GaCeO₃ in Pnma
functional: PBEsol+SOC
magnetic moment: 0.19 Bohr magnetons per atom

MnS₂ in R3̄m
functional: DFT (LDA)
magnetic moment: 0.91 Bohr magnetons per atom

TiVRhGa in F-43m, (110) surface, 10.8 Å film
functional: DFT-HSE06
magnetic moment: 0.75 Bohr magnetons per atom

VTiGe(001) slab in P4/nmm, 7.0 Å film
functional: DFT-PBEsol
magnetic moment: 0.38 Bohr magnetons per atom

GaCoRuV in P4mm
functional: rev-vdW-DF2
magnetic moment: 0.21 Bohr magnetons per atom
experiment: GaCoRuV (alloy, Pm-3m): saturation moment per atom = 0.21 μB (5 K, VSM magnetisation isotherm up to 40 kOe)

Hf2VS4Te2 in C2/m, sheet, 1 layer
functional: HISS
magnetic moment: 0.21 Bohr magnetons per atom

GaZnFe₄(110) slab in C2/m, 10.5 Å film
functional: DFT-r2SCAN
magnetic moment: 1.78 Bohr magnetons per atom

rock salt CrN in Fm3̄m
functional: r2SCAN+rVV10
remark: not the ground state
magnetic moment: 1.47 Bohr magnetons per atom